First-principles data

At the PBE level, CaClF (space group P63/mmc) (+1% (11-20) biaxial strain) shows an atomic volume of 18.9 Å3/atom. As measured, unstrained CaClF (P4/nmm) has a volume of 17.23 Å³/atom (diffraction).

At the PBE+D3(BJ) level, NaInTe2 (space group I4/mcm) (at 1 GPa) shows an atomic volume of 28.7 Å3/atom. Experiment gives NaInTe2 (I4/mcm) at ambient pressure a volume of 31.53 Å³/atom (diffraction).

According to PBE, AgLiNbO6Ta (space group R3) (uniaxial [0001] strain of +1%) has an atomic volume of 12.0 Å3/atom.

According to PBE, epsilon-FeSi (space group P213) (at 4 GPa) has an atomic volume of 10.8 Å3/atom.